Computed values

According to r2SCAN meta-GGA, orthorhombic RbY<sub>2</sub>F<sub>7</sub> (space group Cmmm) has a net magnetic moment of 0.00 μB/atom.

According to r2SCAN meta-GGA, YCuSn (space group P63mc) has a density of 6.98 g/cm³, a cohesive energy of 4.43 eV/atom and a states at Fermi level of 0.12 per eV per atom.

According to r2SCAN meta-GGA, monoclinic SrCa<sub>2</sub>TeO<sub>6</sub> (space group P2<sub>1</sub>) has a formation energy of -2.61 eV/atom.

Experimentally, VO2 (Pnma) has a density of 4 g/cm³ (paramontroseite, orthorhombic). At the r2SCAN+U level, paramontroseite vanadium(IV) oxide (space group Pnma) shows a density of 4.27 g/cm³ and an energy above competing phases of 46 meV/atom.

At the an optimally tuned hybrid level, orthorhombic Ca(ClO<sub>4</sub>)<sub>2</sub>·4H<sub>2</sub>O (space group Fddd) shows a calculated band gap of 10.76 eV.

In experiments on Li2MnO3 (C2/m), the formation enthalpy is -2.13 eV/atom (powder, quoted experimental value). At the r2SCAN meta-GGA level, layered Li<sub>2</sub>MnO<sub>3</sub> (space group C2/m) shows a formation energy of -2.25 eV/atom.

At the r2SCAN meta-GGA level, tetragonal LuMn<sub>2</sub>B<sub>2</sub> (space group I4/mmm) (non-spin-polarized) shows a volume of 10.9 Å³/atom.

At the r2SCAN meta-GGA level, tetragonal NaCa<sub>2</sub>GdTe<sub>4</sub> (space group I4/mmm) shows a largest atomic moment of 7.03 μB, a magnetisation of 0.00 T and a lead of parallel spins over the best other order of -5 meV per magnetic atom.

At the r2SCAN meta-GGA level, orthorhombic NaCuMn<sub>3</sub>Se<sub>4</sub> (space group Pmm2) shows a density of 4.31 g/cm³, an energy above competing phases of 20 meV/atom and a cohesive energy of 3.62 eV/atom.

According to r2SCAN+U, tetragonal Sr<sub>2</sub>PbFeO<sub>6</sub> (space group I4/m) has a density of 6.76 g/cm³ and an energy above competing phases of 61 meV/atom.

According to r2SCAN meta-GGA, hexagonal CrB<sub>3</sub>O<sub>6</sub> (space group P6<sub>3</sub>/mmc) has a net magnetic moment of 0.00 μB/atom.

According to r2SCAN meta-GGA, rhombohedral ScNb<sub>7</sub>O<sub>12</sub> (space group R3) has a net magnetic moment of 0.00 μB/atom.

According to r2SCAN meta-GGA, tetragonal NaBaN (space group P4/nmm) has a net magnetic moment of 0.00 μB/atom.

At the r2SCAN+rVV10 level, monoclinic thallium antimony disulfide (space group C2/c) shows a formation energy of -0.40 eV/atom.

At the r2SCAN+rVV10 level, tetragonal LiHfPS (space group P4/nmm) shows a net magnetic moment of 0.00 μB/atom.

According to r2SCAN meta-GGA, PuCo2Si2 (space group I4/mmm) has a density of 9.47 g/cm³, an energy above competing phases of -102 meV/atom, a cohesive energy of 5.04 eV/atom and a states at Fermi level of 0.28 per eV per atom.